Within PBEsol, intermetallic Ta₂MoCo₉ (R3m) (under biaxial strain of +1.6% in the (0001) plane) is found to have a strain component in the direction normal to (0001) of -1.004 %.
CuAu-type Ga₀.₅In₀.₅As (under biaxial strain of -0.5% in the (001) plane) was studied in PBEsol, where its average volume per atom equals 25 Å³ per atom.
Within MACE-MPA-0 (machine-learned potential), ordered Ta₁.₅Nb₁.₅Ge (R32) is found to have an average volume per atom of 17 Å³ per atom.
Within PBEsol, ordered In₀.₂₅Ga₀.₅Al₀.₂₅Sb (R3m) (under uniaxial strain of -2% in the [112̄0] direction) is found to have an average volume per atom of 30 Å³ per atom.
When unstrained SiO2 (P42/mnm) is measured, the optical gap is 8.75 eV (single crystal, 290 K, optical absorption threshold). rutile-type SiO₂ (under uniaxial strain of -3.6% in the [110] direction) was studied in GW (G0W0@LDA), where its theoretical band gap Eg equals 8.3 eV.
MgPbSeTe (R3m) was studied in PBEsol, where its theoretical Eg^dir equals 0.891 eV.
Within AM05, intermetallic TaMnGa₂ (Cmmm) is found to have a DOS near EF (about ±0.2 eV) of 0.574 states/eV per atom, a near-EF spin polarization of 8.10 % and a maximum site-projected spin moment of 2.601 μ_B.
Within PET-OMAD-S (machine-learned potential), ordered MgSn₀.₅Si₀.₅N₂ (I4̄) (under biaxial strain of +2% in the (001) plane) is found to have an average volume per atom of 12 Å³ per atom.
Within PBE, NiAs-type TiS is found to have a DOS near EF (about ±0.2 eV) of 0.610 states/eV per atom, a mean magnitude of the group velocity on the Fermi surface of 2.679 10⁵ m/s and a relative energy vs. the R3̄m polymorph of -88.18 meV per atom.
WTiCP (P6̄m2) was studied in PBEsol, where its ΔHf equals -0.7 eV/atom.
rock-salt NaBr was studied in revPBE+D3(BJ), where its harmonic average of the effective mass of holes over crystal directions equals 1.021 m₀.
HfTa (R-3m) was studied in r2SCAN+rVV10, where its DOS near EF (about ±0.2 eV) equals 1.221 states/eV per atom and its mean magnitude of the group velocity on the Fermi surface equals 5.291 10⁵ m/s.
intermetallic RhHgPb₄ (I422) (+1.5% strain along the [100] axis, no transverse cell relaxation) was studied in PET-OMAD-S (machine-learned potential), where its energy relative to the unstrained structure equals 1.446 meV per atom and its uniaxial normal stress (compression negative) equals 1.225 GPa.
In the lab, HgS (cinnabar, P3121) shows a density of 8.05 g/cm³ (single crystal). Within rev-vdW-DF2, wurtzite HgS is found to have a density ρ of 7.307 g/cm3, a mean distance to the closest neighbouring atom of 2.578 Å, a unit-cell parameter a of 4.211 Å, a unit-cell edge length c of 6.886 Å and a closest interatomic contact involving mercury of 2.578 Å.
ZnGe₂HfO₅ (P3m1) was studied in r²SCAN, where its theoretical Eg^dir equals 0.365 eV.
the cobalt ruthenium nickel silicide CoRu₂NiSi₄ (Pm) was studied in MACE-MPA-0 (machine-learned potential) (remark: without LO-TO splitting), where its ω_max(Γ) equals 383 cm⁻¹.
Li₄TeO₅ (P1̄) ((010) plane strained biaxially by -4.5%, remaining dimensions unchanged) was studied in PBE, where its me* equals 0.74 m₀.
Within r²SCAN, the magnesium zinc telluride MgZn₂Te₃ (P6₃mc) is found to have a harmonic average of the effective mass of holes over crystal directions of 0.318 m₀.
intermetallic FePtNiGa (F4̄3m) was studied in r²SCAN, where its DOS near EF (about ±0.2 eV) equals 0.803 states/eV per atom, its mean magnitude of the group velocity on the Fermi surface equals 3.533 10⁵ m/s, its near-EF spin polarization equals -48.77 % and its maximum site-projected spin moment equals 3.228 μ_B.
Tl₂FBr (P4/mmm) was studied in PBEsol, where its ΔHf equals -1.1 eV/atom.
NaGe3 (Pm-3m) was studied in PET-OMAD-S (machine-learned potential), where its shear modulus (VRH average) equals 19.81 GPa, its E_Hill equals 52.78 GPa, its elastic stiffness c11 equals 76.07 GPa, its elastic stiffness c12 equals 40.64 GPa, its elastic stiffness c44 equals 21.34 GPa and its Poisson's ratio (Hill) equals 0.332.
Experimentally, unstrained Si3N4 (amorphous) has a static permittivity of 7.5 (298 K). Within PBEsol, willemite-II Si₃N₄ (under biaxial strain of -0.5% in the (001) plane) is found to have a static dielectric constant κ of 10.
Within PBEsol, the ruthenium nickel silicide RuNiSi₂ (P2₁) (under uniaxial strain of +1% in the [010] direction) is found to have an average volume per atom of 12 Å³ per atom.
ordered SnS₀.₅Se₀.₂₅Te₀.₂₅ (Pmm2) was studied in LDA (remark: doubtful: it includes the strain energy of another functional's geometry), where its ΔHf equals -0.4 eV/atom.
hexagonal close-packed Al (under biaxial strain of -0.5% in the (0001) plane) was studied in r²SCAN, where its DOS near EF (about ±0.2 eV) equals 0.381 states/eV per atom and its mean magnitude of the group velocity on the Fermi surface equals 15.19 10⁵ m/s.
SrMnSiO4 (P212121) was studied in PBE+U, where its unit-cell parameter a equals 5.736 Å, its cell parameter along the b axis equals 6.445 Å and its unit-cell edge length c equals 10.73 Å.
the barium scandium niobium oxide Ba₂ScNbO₆ (Pmm2) ((010) plane strained biaxially by +2.4%, remaining dimensions unchanged) was studied in PBEsol, where its energy relative to the unstrained structure equals 14.74 meV per atom and its average of the two in-plane principal stresses (tension taken as positive) equals 6.812 GPa.
Within r²SCAN, the titanium platinum palladium silicide Ti₂PtPdSi₂ (Pmn2₁) (under biaxial strain of +2% in the (100) plane) is found to have a d_max from Si to its first coordination shell of 2.775 Å and a strain component in the direction normal to (100) of -1.921 %.
ordered GaP₀.₅As₀.₅ (Cm) (under biaxial strain of +3% in the (001) plane) was studied in PBE, where its average volume per atom equals 23 Å³ per atom.
Within PBE, the potassium lanthanum tin oxide KLaSn₂O₆ (I4̄2m) (remark: doubtful: it includes the strain energy of another functional's geometry) is found to have a ΔHf of -2.0 eV/atom.
Within r²SCAN, a nanosheet of ordered WSe₁.₅Te₀.₅ (remark: doubtful) is found to have an ionization potential of 4.9 eV.
ordered Sn₀.₅Ge₀.₅Sb₂Te₄ (C2/m) (under biaxial strain of -0.8% in the (100) plane) was studied in PBE, where its unit-cell parameter a equals 26.72 Å, its cell parameter along the b axis equals 4.276 Å, its unit-cell edge length c equals 7.600 Å, its density ρ equals 6.532 g/cm3, its mean distance to the closest neighbouring atom equals 2.984 Å and its minimum first-shell distance around Te equals 2.965 Å.